compound; symmetry; case; experiment; theory; remark; result
BiSbTe3; Pmc21; +0.8% biaxial strain in the (001) plane; -; PBE+D3(BJ); -; "distance from Sb to its farthest first-shell neighbor 3.276 Å; (001) out-of-plane strain -0.847 %"
CoCu; P-6m2; -; -; LAK; doubtful: it includes the strain energy of another functional's geometry; formation energy per atom 0.09 eV atom⁻¹
rhenium selenide sulfide; -; free-standing 2D crystal, on the lattice of TaSeS; -; PBE; -; density of electronic states g(E) within roughly 0.2 eV on either side of the Fermi level 0.692 states/eV per atom
wurtzite InN; P63mc; -0.75% uniaxial strain along [1-100]; unstrained InN (P63mc): volume = 15.39 Å³/atom (diffraction); LAK; -; volume 16.2 Å³ per atom
molybdenum(IV) selenide; -; free-standing 2D crystal; -; PBEsol; -; lowest ω_opt(Γ) (< 0 if imaginary) 168.1 cm^-1
AlBP2; C2/m; -; -; rev-vdW-DF2; -; density of electronic states g(E) within roughly 0.2 eV on either side of the Fermi level 0.051 states/eV per atom
Zr2Nb3C2N3; R3m; at 6 GPa; -; r2SCAN; -; volume 11.3 Å³ per atom
hafnium zirconate; P-4m2; +2.4% biaxial strain in the (001) plane; -; BLYP; -; "strain energy 20.45 meV/atom; average in-plane normal stress (+ tensile, − compressive) 11.40 GPa"
Ti3PtSi4; Pm; +1.5% uniaxial strain along [010]; -; PBE; -; volume 15.0 Å³ per atom
W3ZrSe8; Pmm2; +1% uniaxial strain along [001], other dimensions held; -; PBE+D3(BJ); -; "density of electronic states g(E) within roughly 0.4 eV on either side of the Fermi level 0.312 states/eV per atom; strain energy 0.981 meV/atom; uniaxial normal stress (compression negative) 1.667 GPa"
CoNiSnSi; P4mm; -; -; PET-OMat-S (machine-learned potential); -; "modulus of rigidity (Hill average) 36.30 GPa; Young's modulus E in the Hill approximation 99.87 GPa; elastic constant C11 162.1 GPa; elastic constant C12 148.8 GPa; elastic constant C13 112.0 GPa; elastic constant C33 149.8 GPa"
Y2PdCdSn4; P4/mmm; -; -; LDA; -; calculated VBM–CBM gap 0.00 eV
boron nitride; P-6m2; +3% biaxial strain in the (0001) plane, other dimensions held; -; LDA; doubtful; hole eff. mass (directional harmonic avg.) 0.919 m_0
Sr2SnTiO6; P4/mmm; -; -; PBE; -; calculated VBM–CBM gap 1.87 eV
lead niobate; R3; -1% biaxial strain in the (0001) plane; -; r2SCAN; doubtful; CBM effective mass 4.23 m_0
SiSn; Cm; -2% biaxial strain in the (010) plane; -; PBEsol; -; "density of electronic states g(E) within roughly 0.2 eV on either side of the Fermi level 0.079 states/eV per atom; strain energy 8.875 meV/atom; average in-plane normal stress (+ tensile, − compressive) -2.514 GPa"
tungsten mononitride; P63mc; -1.2% biaxial strain in the (0001) plane; -; PBE; -; "density of electronic states g(E) within roughly 0.2 eV on either side of the Fermi level 0.675 states/eV per atom; avg. Fermi velocity vF 3.984 10⁵ m/s; strain energy 5.047 meV/atom; average in-plane normal stress (+ tensile, − compressive) -5.560 GPa"
Tb8FeAl3; P63mc; -; -; PBE; -; volume 25.9 Å³ per atom
HfZr3O8; Amm2; +1% uniaxial strain along [100]; -; PET-OMAD-S (machine-learned potential); -; "strain energy 0.810 meV/atom; uniaxial normal stress (compression negative) 2.380 GPa"
bismuth indate; R-3; -; BiInO3 (Pna21): volume = 13.99 Å³/atom (diffraction); SevenNet-0+D3(BJ) (machine-learned potential); -; volume 14.5 Å³ per atom
wurtzite aluminium antimonide; -; started as wurtzite; AlSb (F-43m): formation enthalpy = -50.2 kJ/mol; WC; -; formation energy per atom -0.13 eV atom⁻¹
TiVSnS6; -; free-standing 2D crystal; -; PBE; -; calculated VBM–CBM gap 0.00 eV
In3Te2S; P-3m1; +0.75% biaxial strain in the (0001) plane; -; r2SCAN; -; volume 27.8 Å³ per atom
Ba2ScGaO4F2; I4/mmm; -0.5% biaxial strain in the (110) plane; -; LDA; -; calculated VBM–CBM gap 3.53 eV
TaVSn2S6TeSe; P3m1; +2.4% biaxial strain in the (0001) plane; -; LDA; doubtful: it includes the strain energy of another functional's geometry; strain energy 40.11 meV/atom
low quartz (silicon(IV) oxide); -; -; -; MACE-MPA-0 (machine-learned potential); -; energy relative to the P6222 phase -3.31 meV/atom
cubic LaNiO3; -; -; -; LDA+U; -; density of electronic states g(E) within roughly 0.2 eV on either side of the Fermi level 0.232 states/eV per atom
Sn2GeSe3; P-3m1; -; -; PBEsol; -; volume 24.6 Å³ per atom
WTiV2O8; Pm; -; -; PBE; -; "a 4.686 Å; lattice parameter b 2.918 Å; cell parameter along the c axis 9.389 Å; crystal density 5.971 g/cm³; average nearest-neighbor distance ⟨dNN⟩ 1.921 Å; ∠(a, c) of the conventional cell 91.02 °"
Sn4PbGe3; P3m1; -; -; SevenNet-l3i5 (machine-learned potential); -; "modulus of rigidity (Hill average) 10.51 GPa; Young's modulus E in the Hill approximation 29.31 GPa; elastic constant C11 58.74 GPa; elastic constant C12 36.10 GPa; elastic constant C13 40.46 GPa; elastic constant C33 70.14 GPa"
Ta5N6; P63/mcm; -2% biaxial strain in the (0001) plane; unstrained Ta5N6 (P63/mcm): volume = 10.92 Å³/atom (diffraction); PBEsol; -; volume 10.6 Å³ per atom
Hf2Ti5IrSi8; Pm; +3.6% biaxial strain in the (010) plane, other dimensions held; -; PBE; -; calculated VBM–CBM gap 0.00 eV